Calculated properties

According to r2SCAN, NbZn6Zr (No. 65) (P4/mmm atomic arrangement) has a volume of 15.6 A^3/atom.

At the MS1 level, GeMn6N2Zn (No. 123) (remark: doubtful: the cell isn't fully relaxed) shows a volume of 12.0 A^3/atom.

At the r²SCAN+rVV10 level, Ge4Mn2Sc (No. 139) shows a volume of 16.3 A^3/atom.

At the PET-OMAD-S (machine-learned potential) level, Pb3SnSe4 (R-3m) shows a volume of 27.9 A^3/atom.

At the SevenNet-0 (machine-learned potential) level, Na2Nb2S5Se (No. 8) shows a volume of 20.3 A^3/atom.

At the PBEsol level, MgO8P2Sn (No. 12) (biaxially strained by -0.5% in the (010) plane) shows a volume of 11.4 A^3/atom.

At the HSE06 level, EuGa6Ni (No. 123) shows a volume of 18.2 A^3/atom.

According to r2SCAN, O7P2Zn2 (No. 14) has a volume of 10.9 A^3/atom. Experimentally, O7P2Zn2 (C2/c) has a volume of 11.02 Å³/atom (350 K, diffraction).